Computed values

Calculations on rhombohedral ScGe3O6H3 (space group #160) (at 1.5 GPa) with PBEsol yield a hole mass (harmonic mean over directions) of 3.172 m_e. With r2SCAN, we obtain for B4N3P (space group Amm2) a transverse speed of sound in a polycrystal of 8.937 km/s and an elastic Debye temperature of 1503 K. With r2SCAN, we obtain for tetragonal Zn3Ni2V (space group #123) (on the lattice of NbNi2Zn3) a density of states within about 0.2 eV of the Fermi level of 0.577 states/eV per atom. With MACE-MPA-0 (machine-learned potential), we obtain for hexagonal SnAl3IrY3Ge (space group #174) (-1.5% uniaxial strain along [11-20]) a volume of 20.8 Å³ per atom. Calculations on CsCl-type InPd with PBEsol yield a formation energy of -0.53 eV per atom. In the lab, InPd (Pm-3m) shows a formation enthalpy of -122.8 kJ/mol (powder, 320 K, liquid-tin solution calorimetry). With r2SCAN, we obtain for tetragonal CuIrTi2Hf2 (space group #123) (-2.4% biaxial strain in the (001) plane) a volume of 16.6 Å³ per atom. Calculations on SrCaSn2O6 (space group P4/mmm) with r2SCAN yield a formation energy of -2.42 eV per atom. With r2SCAN, we obtain for cubic CaHg2Ge (space group #225) a formation energy of -0.25 eV per atom. With PBEsol, we obtain for rhombohedral Ga2NP (space group #160) (at 8 GPa) a density of states within about 0.2 eV of the Fermi level of 0.077 states/eV per atom. Calculations on tetragonal In2Pd5Sc (space group #139) with PET-OMat-S (machine-learned potential) yield a lowest optical phonon at the zone centre (negative if imaginary) of 90.68 cm⁻¹. With r2SCAN, we obtain for cubic TlAt (space group #225) an elastic constant C44 of 2.57 GPa, a Poisson's ratio (Hill average) of 0.322, a longitudinal speed of sound in a polycrystal of 1.786 km/s, a transverse speed of sound in a polycrystal of 0.915 km/s and an elastic Debye temperature of 85.18 K. With optB86b-vdW, we obtain for Sc3Co2Ag3 (space group P-62m) a density of states within about 0.2 eV of the Fermi level of 0.636 states/eV per atom. With SevenNet-0 (machine-learned potential), we obtain for rhombohedral AlPdAg2Sc4 (space group #166) a lowest optical phonon at the zone centre (negative if imaginary) of 25.61 cm⁻¹. Calculations on tetragonal CoIrRu4Si2 (space group #115) with r2SCAN (remark: doubtful) yield a volume of 13.3 Å³ per atom. Calculations on trigonal CdSiS (space group #156) with TM (remark: doubtful: it includes the strain energy of another functional's geometry) yield a formation energy of -0.04 eV per atom. With HSE06, we obtain for tetragonal Zn6CoLa (space group #123) (remark: not the ground state) a volume of 18.8 Å³ per atom. Calculations on SrMoS3 (space group Pm-3m) with rMS-RPBEl yield a density of states within about 0.2 eV of the Fermi level of 0.515 states/eV per atom. With HSE06, we obtain for Ir3Co4 (space group R3m) (+2% uniaxial strain along [1-100], other dimensions held) a net magnetic moment of 1.21 μB per atom. With r2SCAN, we obtain for cubic HgO (space group #216) an energy relative to the rocksalt structure of 19.91 meV/atom. Calculations on trigonal SnHf2S5Se (space group #156) (-1.5% biaxial strain in the (0001) plane) with HSE06+D3 yield a mean electron effective mass of 0.47 electron masses. Calculations on CuY2PSe2 (space group I-4m2) with SevenNet-0 (machine-learned potential) yield a formation energy of -1.03 eV per atom. With SevenNet-0+D3(BJ) (machine-learned potential), we obtain for orthorhombic CO2 (space group #60) (at 8 GPa) a lowest optical phonon at the zone centre (negative if imaginary) of -46.12 cm⁻¹. Calculations on rhombohedral AlGa3NSb3 (space group #160) with LDA yield a density of states within about 0.2 eV of the Fermi level of 0.167 states/eV per atom. With LDA, we obtain for monoclinic Sn2Zn2SiO8 (space group #12) (remark: doubtful: it includes the strain energy of another functional's geometry) a formation energy of -1.98 eV per atom. With PBEsol, we obtain for hexagonal Pd6TiGe6 (space group #191) a net magnetic moment of 0.07 μB per atom. With PET-OMat-S (machine-learned potential), we obtain for BaMgZn2 (space group R3m) (-2% uniaxial strain along [0001]) a volume of 27.8 Å³ per atom. With MACE-MPA-0 (machine-learned potential), we obtain for monoclinic AlGa3Au2Ca2 (space group #8) (+1.2% uniaxial strain along [100]) a volume of 20.2 Å³ per atom. With LDA, we obtain for trigonal Ce2GeCl2 (space group #164) a largest spin moment on one atom of 0.760 μB. Calculations on zeta-Ta4C3 with mBEEF yield a density of states within about 0.2 eV of the Fermi level of 0.226 states/eV per atom. With HSE06, we obtain for YZnIn (space group Imm2) a computed band gap of 0.00 eV. Calculations on monoclinic Cr2Y2B3 (space group #12) with HSE06 yield a density of states within about 0.2 eV of the Fermi level of 0.388 states/eV per atom. With rVV10, we obtain for C8H7NSe2 (space group P21) a mean electron effective mass of 5.34 electron masses.